Computed values

formula & space group & system & method & remark & result & experiment \\
\hline
La$_{4}$IrRh$_{3}$Au$_{2}$ & Cm & uniaxial strain ε = +0.75% along [100] & HISS+SOC & - & density of states N(E) averaged over approximately E$_{F}$ ± 0.2 eV 0.467 states/eV per atom & - \\
CdZn$_{4}$S$_{2}$Se$_{3}$ & Imm2 & (100) biaxial strain, ε = -1% & r2SCAN & - & mean atomic volume 22.3 A^3/atom & - \\
Sc$_{3}$Ni$_{2}$Cu & P-3m1 & (0001) biaxial strain, ε = -1.6% & r2SCAN & - & density of states N(E) averaged over approximately E$_{F}$ ± 0.4 eV 0.651 states/eV per atom; strain energy 4.988 meV/atom; ⟨σ$_{∥}$⟩ (tension positive) -3.087 GPa & - \\
Ta$_{3}$Mo$_{4}$ & I4/mmm & - & PET-OMat-S (machine-learned potential) & - & mean atomic volume 16.7 A^3/atom & - \\
YMnRh2 & Pmmm & - & PET-OMat-S (machine-learned potential) & - & compression modulus 120 GPa & - \\
ZnSnP$_{14}$ & Pnma & uniaxial strain ε = -1.5% along [010] & r2SCAN & - & strain energy 2.819 meV/atom; tension-positive uniaxial stress -2.835 GPa & - \\
CuGeP$_{2}$ & Cm & - & BEEF-vdW & doubtful: it includes the strain energy of another functional's geometry & ΔE vs. I-42d order 12.83 meV/atom & - \\
RhCo$_{3}$Ni$_{2}$Al$_{6}$ & I4/mmm & - & LDA (VWN) & - & net magnetization 0.00 Bohr magnetons per atom & - \\
FeCoPdNi & P2/m & +0.5% biaxial strain in the (001) plane & CHGNet 0.3.0 (machine-learned potential) & - & strain energy 0.453 meV/atom; ⟨σ$_{∥}$⟩ (tension positive) 1.190 GPa & - \\
Rb$_{2}$LiCdF$_{6}$ & Fm-3m & (001) biaxial strain, ε = +1% & PBEsol & - & density of states N(E) averaged over approximately E$_{F}$ ± 0.2 eV 0.746 states/eV per atom; strain energy 0.330 meV/atom; ⟨σ$_{∥}$⟩ (tension positive) 0.615 GPa & - \\
Zn$_{2}$Hg$_{2}$SSe$_{2}$Te & Amm2 & - & Stillinger-Weber (force field) & without LO-TO splitting & ω$_{max}$(Γ) 402 1/cm & - \\
C$_{5}$H$_{8}$NO$_{3}$PS & P2$_{1}$/c & P = 4.5 GPa & rVV10 & - & mean atomic volume 8.8 A^3/atom & C5H8NO3PS (P21/c) at ambient pressure: volume 10.40 Å³/atom (200 K, diffraction) \\
KPdF$_{6}$ & R-3m & uniaxial strain ε = -2.4% along [1-100] & r2SCAN & - & density of states N(E) averaged over approximately E$_{F}$ ± 0.2 eV 1.054 states/eV per atom; strain energy 1.488 meV/atom; tension-positive uniaxial stress -1.230 GPa & - \\
CaCu2Al & R-3m & - & PBEsol & without LO-TO splitting & ω$_{max}$(Γ) 342 1/cm & - \\
TiNb3S8 & P-3m1 & -2% biaxial strain in the (0001) plane & rev-vdW-DF2 & - & mean atomic volume 18.3 A^3/atom & - \\
rhombohedral perovskite BiAlO$_{3}$ & - & - & AM05 & - & ΔE$_{f}$ -2.20 eV/atom & - \\
Rb$_{5}$CuO$_{2}$Te & P4/mmm & - & SevenNet-0 (machine-learned potential) & - & ΔE$_{f}$ -1.08 eV/atom & - \\
K$_{2}$SrCdSb$_{2}$ & P-4m2 & - & r2SCAN & - & ΔE$_{f}$ -0.75 eV/atom & - \\
Au$_{4}$B & R-3m & - & PBEsol & - & density of states N(E) averaged over approximately E$_{F}$ ± 0.2 eV 0.334 states/eV per atom & - \\
Sr3SnTe4 & Pmm2 & - & PET-OMat-S (machine-learned potential) & without LO-TO splitting & ω$_{max}$(Γ) 127 1/cm & - \\
Mn$_{2}$HgGa & P4/mmm & - & PBEsol & - & mean atomic volume 14.7 A^3/atom & - \\
Cr$_{2}$As & Fm-3m & - & HSE06 & not the ground state & density of states N(E) averaged over approximately E$_{F}$ ± 0.4 eV 0.383 states/eV per atom; near-E$_{F}$ spin polarization 89.60 %; largest atomic spin magnetic moment 4.185 μ_B & Cr2As (P4/nmm): ordered moment 1.2 μB (for Cr, 77 K, Cr II site) \\
Na3AuTe2 & I4132 & - & HSE06 & - & theoretical energy band gap 2.93 eV & - \\
Fe$_{3}$Pt & Immm & - & LDA & - & net magnetization 2.12 Bohr magnetons per atom & Fe0.75Pt0.25 (Pm-3m): saturation moment per atom 2.15 μB \\
SiC & Imm2 & - & LDA & - & theoretical energy band gap 0.00 eV & SiC (4H, P63mc): band gap 3.26 eV (indirect) \\
ordered In$_{0.8}$Al$_{0.2}$N & Cm & - & HSE06 & - & theoretical minimum vertical band gap 1.107 eV & - \\
YBO$_{2}$Se & Cmc2$_{1}$ & +2.4% strain along the [010] axis, no transverse cell relaxation & HSE06 & - & theoretical energy band gap 3.43 eV & unstrained YBO2Se (Cmc21): band gap 3.45 eV (optical) \\
CsNa$_{2}$TaSe$_{3}$O & Cm & P = 2 GPa & GW (G0W0 from HSE06) & - & theoretical energy band gap 4.69 eV & - \\
CoNiSi$_{2}$ & Pmc2$_{1}$ & (001) biaxial strain, ε = +1% & PET-OMat-S (machine-learned potential) & - & mean atomic volume 12.0 A^3/atom & - \\
VSnPt$_{2}$S$_{8}$ & P3m1 & - & HSE06+D3(BJ) & - & theoretical energy band gap 0.00 eV & - \\
CaAu$_{5}$ & P6/mmm & - & LDA & doubtful & density of states N(E) averaged over approximately E$_{F}$ ± 0.2 eV 0.337 states/eV per atom & - \\
InWN3 & Pmc21 & on the lattice of YWN3 & SG4 & - & median photon energy of the optical transitions 3.616 eV & - \\